Simulation summary

HSE06 predicts that the (110) surface of Ge2Si3 (C2/c) (14.0 Å film, hydrogen-capped) has a computed bandgap of 1.56 eV. r2SCAN+D3(BJ) gives In5GaTeSe5 (#156) a lattice parameter a of 4.030 Å and a c of 25.28 Å. r2SCAN+D3(BJ)-ATM predicts that a Sc-on-Ti substitution in Sr2HfTiO6 (#12) (1/4 substitution) has a substitution energy of 2.17 eV. HSE06 gives half-Heusler TiPtGe (F-43m) a computed max. energy gap near EF of 1.639 eV and a computed E_gap (HOMO-LUMO) of 1.639 eV. PBEsol predicts that MgMnP(100) (#129) (t_film = 5.6 Å) has a total magnetic moment per atom of 0.48 μB per atom. PBEsol+DMFT predicts that a neutral vacancy on the Co sublattice (next to 4 Co and 4 Fe) in FeCo2 (#123) (supercell of 24 atoms) has a largest persistent d-electron local moment in the paramagnet of 2.478 μ_B and a largest instantaneous d-shell magnetic moment of 2.734 μ_B. r2SCAN gives L12 TmAl3(111) (t_film = 7.2 Å) (remark: doubtful: the cell isn't fully relaxed) a surface energy of 1.36 J m-2. In the lab, BaCrO4 (Pnma) shows a volume of 15.38 Å³/atom (diffraction). PET-OMAD-S (machine-learned potential) gives barium chromate(VI) (#141) a mean atomic volume of 17.5 A^3/atom. In experiments on BaCoO3 (hexagonal, chains of face-sharing CoO6 octahedra, P63/mmc), the ordered moment is 0.53 μB (for Co, neutron powder diffraction). r2SCAN gives barium cobaltate (#166) a density of states within about 0.4 eV of the Fermi energy of 0.471 states/eV per atom, a near-EF spin polarization of -94.71 % and a largest local magnetic moment (spin contribution) of 0.741 μ_B. r2SCAN+rVV10 gives a neutral interstitial H atom in RuCu4Al5 (#8) (supercell of 30 atoms) a density of states within about 0.4 eV of the Fermi energy of 0.285 states/eV per atom. HSE06 predicts that the (010) surface of In4Sn5 (C2/m) (4.8 Å film) has an E_vac − EF of 4.40 eV. r2SCAN gives a neutral vacancy on the Cu sublattice in WMo3Cu2Al10 (#65) (relative to the pure elements, supercell of 32 atoms) a defect formation energy of 1.53 eV.